DFT results

formula; symmetry; case; theory; remark; result; measured
Ba2HfSe4; I4/mmm; -; r²SCAN; -; V/N 31 Å3/atom; -
AlB3P2Sb2; Cmm2; -; LDA; without LO-TO splitting; highest optical phonon frequency at Γ 634 cm-1; -
VMoNbS6; Cm; -; rVV10; without LO-TO splitting; highest optical phonon frequency at Γ 392 cm-1; -
NaLi2P; Fm-3m; -; vdW-DF-cx; -; "hole effective mass (harmonic mean over directions) 0.368 mₑ; GH 28.50 GPa; Hill-averaged Young's modulus 68.25 GPa; stiffness matrix element C11 69.80 GPa; stiffness matrix element C12 21.48 GPa"; -
Sc2O3; C2/m; -; r²SCAN; without LO-TO splitting; highest optical phonon frequency at Γ 677 cm-1; Sc2O3 (Ia-3): highest zone-centre phonon = 669 cm⁻¹ (powder, Raman)
ordered Rb0.5Na0.5ZnAs; P-3m1; -; SCAN; doubtful: it includes the strain energy of another functional's geometry; ΔHf -0.5 eV/atom; -
BaSr2Ca2Te5; C2/m; -; PBEsol; -; static relative permittivity 13; -
In2B3P5; Imm2; in the Ga2B3P5 lattice; TASK; -; density of states within about 0.2 eV of the Fermi energy 0.040 states/eV per atom; -
Be3ZnSe4; P-43m; +1.5% equibiaxial strain in (110), other strain components zero; GFN1-xTB (tight binding); -; "E_strain 4.802 meV per atom; mean in-plane normal stress in the tension-positive convention 2.645 GPa"; -
MgZnHg4Se4Te2; Cm; pressure: 2 GPa; LDA; -; theoretical band gap 0.0 eV; -
YScCuNi; F-43m; -; PBEsol; -; "softest optical mode frequency at q = 0 (negative if unstable) 76.35 cm-1; total EPC strength λ 0.584; electron MFP at 300 K 3.705 nm"; -
ScAgS2; P3m1; -; PBEsol; -; "stiffness matrix element C13 64.84 GPa; stiffness matrix element C33 126.1 GPa; stiffness matrix element C44 13.88 GPa; isotropic Poisson ratio (VRH) 0.376; longitudinal sound velocity vl (polycrystalline) 4.924 km/s; aggregate shear-wave velocity VS 2.197 km/s"; -
SrMgTiPt2; I-4m2; -; r2SCAN+rVV10; doubtful: it includes the strain energy of another functional's geometry; ΔHf -0.8 eV/atom; -
Sc4IrAu; P4/mmm; -; r²SCAN; doubtful: a missing or small moment may come from starting with too little spin, or none; highest spin moment of any atom 0.000 μB; -
V5Si; Cmmm; -; r²SCAN; -; density of states within about 0.2 eV of the Fermi energy 0.841 states/eV per atom; -
TlInBr2Cl; P1; -; LDA; doubtful: it includes the strain energy of another functional's geometry; ΔHf -1.0 eV/atom; -
H2HgNCl; Pmma; [010] axis strained uniaxially by -0.5%; GW (G0W0 from HSE06); -; theoretical band gap 5.1 eV; -
BaWSe4; I41/amd; -2% biaxial strain in the (001) plane; PBEsol; -; softest optical mode frequency at q = 0 (negative if unstable) -32.63 cm-1; -
RbLi2SbBr6; R-3; under biaxial strain of +1.6% in the (0001) plane; DSH; -; theoretical band gap 5.0 eV; -
CsRbHOCl; P1; under biaxial strain of -0.75% in the (001) plane; r²SCAN; -; softest optical mode frequency at q = 0 (negative if unstable) 28.68 cm-1; -
GaIn4P2As3; Imm2; +2% biaxial strain in the (001) plane; LDA; -; "E_strain 5.434 meV per atom; mean in-plane normal stress in the tension-positive convention 1.664 GPa"; -
CoAg3C6P6; P-31m; -; LDA; doubtful: it relaxed to a cell whose proportions differ from the given one's by over 8%; "hole effective mass (harmonic mean over directions) 1.611 mₑ; stiffness matrix element C11 -22.61 GPa; stiffness matrix element C12 64.66 GPa; stiffness matrix element C13 25.44 GPa; stiffness matrix element C33 60.72 GPa"; -
SrLa2Se4; Fd-3m; -; MN15; -; theoretical direct gap Eg,dir 4.356 eV; -
Ba4O3; P-43m; -; r2SCAN+D3(BJ); -; electron effective mass 0.32 mₑ; -
ordered Cd0.25Zn0.75S0.75Te0.25; Cm; uniaxial strain ∥ [100]: +3%, transverse dimensions constant; PET-OMAD-S (machine-learned potential); without LO-TO splitting; highest optical phonon frequency at Γ 289 cm-1; -
GeVAsO6; P312; -; HSE06; doubtful; electron effective mass 1.34 mₑ; -
Sc4Au3In; R-3m; pressure: 3 GPa; r2SCAN+D3(BJ)-ATM; -; theoretical band gap 0.0 eV; -
BaLi2SiTe3Se; Cm; -; SevenNet-l3i5 (machine-learned potential); -; "GH 10.90 GPa; Hill-averaged Young's modulus 28.86 GPa; isotropic Poisson ratio (VRH) 0.323; longitudinal sound velocity vl (polycrystalline) 3.099 km/s; aggregate shear-wave velocity VS 1.583 km/s; θD from elastic constants 168.8 K"; -
Ga4NAs2P; P3m1; -; GFN1-xTB (tight binding); without LO-TO splitting; highest optical phonon frequency at Γ 448 cm-1; -
TiNiIrSn; I-4m2; -; HSE06; -; V/N 15 Å3/atom; -
Pd5Ga; P-62m; -; PET-MAD-S 1.6 (machine-learned potential); -; softest optical mode frequency at q = 0 (negative if unstable) 74.56 cm-1; -
InAl2BAs4; P3m1; -; HISS; -; theoretical direct gap Eg,dir 0.327 eV; -